Ni2MnGa (I4/mmm, #139), at 15 GPa / LDA / V/N: 10.5 A^3/atom
Hf3STe5 (P3m1) / r2SCAN+D3(BJ) / V/N: 29.2 A^3/atom
TaNb3P4 (Cm, #8) / r2SCAN / V/N: 15.9 A^3/atom
C7H7NO3Se (P-1, #2) / r2SCAN+rVV10 / V/N: 9.8 A^3/atom
SmBi2O4Cl (P4/mmm) / SevenNet-l3i5 (machine-learned potential) / V/N: 17.7 A^3/atom; vs lab value: volume = 16.90 Å³/atom (diffraction)
SnTaPt2Se8 (P2/m, #10) / rVV10 / V/N: 24.2 A^3/atom
CuBa2Fe2N3 (C2/c, #15) / r2SCAN / V/N: 17.2 A^3/atom
MgBe3Se4 (P-43m, #215), -1.5% biaxial strain in the (001) plane / GFN1-xTB (tight binding) / V/N: 18.3 A^3/atom